Mg2HfTiN4 (space group P1, no. 1); PET-OMAD-S (machine-learned potential); bulk modulus B: 186 GPa
Sc2Ti2Ir3 (space group R-3m, no. 166); PET-MAD-S 1.6 (machine-learned potential); lowest q = 0 optical phonon frequency ν_opt (minus sign if imaginary): 97.05 cm-1
Hf2Sn3S4Se6 (space group P3m1, no. 156); SG4 (remark: doubtful: it includes the strain energy of another functional's geometry); E_form: -0.80 eV per atom
TiCo7 (space group Fm-3m), -1.5% biaxial strain in the (001) plane; DFT (PBEsol); electronic density of states near the Fermi level (within about 0.2 eV): 1.248 states/eV per atom; spin polarization near the Fermi level: -44.15 %; largest atomic spin magnetic moment: 1.349 Bohr magnetons; MAE per atom (> 0 for easy axis): 0.022 meV atom⁻¹; MAE per unit volume (positive for easy-axis anisotropy): 0.335 MJ/m³; orbital moment m_orb of the most strongly magnetic element: 0.057 Bohr magnetons
ZnMn2TiO6 (space group R3, no. 146), +0.75% biaxial strain parallel to (0001); DFT (PBEsol); harmonic average of the effective mass of holes over crystal directions: 1.302 m_e; largest atomic spin magnetic moment: 3.788 Bohr magnetons; strain energy: 1.191 meV atom⁻¹; average of the two in-plane principal stresses (tension taken as positive): 2.542 GPa
Zn8S3Se4Te (space group P4/mmm, no. 123); DFT (LDA) (remark: doubtful); electronic density of states near the Fermi level (within about 0.4 eV): 0.324 states/eV per atom
NbAs (space group I41md), +1.5% shear strain between [100] and [001]; DFT (r2SCAN); strain energy: 0.970 meV atom⁻¹; shearing stress: 1.176 GPa
In6MoO12 (space group R-3); evGW0@r2SCAN; calculated Eg^dir: 3.646 eV
C12H11Cl3CoN6 (space group P-1, no. 2); DFT (LDA); largest atomic spin magnetic moment: 2.475 Bohr magnetons
TaZr2S2Se4 (space group P3m1, no. 156); r2SCAN+D3(BJ); volume per atom: 23.9 Å3/atom
MgIrNiGa (space group F-43m, no. 216); vdW-DF-C09; lowest q = 0 optical phonon frequency ν_opt (minus sign if imaginary): 164.2 cm-1
MnCo2Ge (space group Fm-3m, no. 225), -1.6% biaxial strain parallel to (001); TASK; calculated band gap Eg: 0.00 eV; vs expt.: unstrained MnCo2Ge (L21 Heusler, Fm-3m): band gap = 0 eV (metallic, no gap)
Li2CdSiS3Te (space group Cm, no. 8); DFT (PBEsol); harmonic average of the effective mass of holes over crystal directions: 0.915 m_e
Pb4SnSe3Te2 (space group I4mm, no. 107), -1% biaxial strain parallel to (001); PET-OMAD-S (machine-learned potential); volume per atom: 29.6 Å3/atom
Au4B (space group R-3m, no. 166), -2.4% biaxial strain parallel to (0001); DFT (r2SCAN) (remark: doubtful); lattice parameter c: 15.87 Å
HgTa2O6 (space group P42/mnm), -3% biaxial strain in the (001) plane; hybrid DFT (HSE06); calculated Eg^dir: 3.887 eV; strain energy: 20.18 meV atom⁻¹; average of the two in-plane principal stresses (tension taken as positive): -8.223 GPa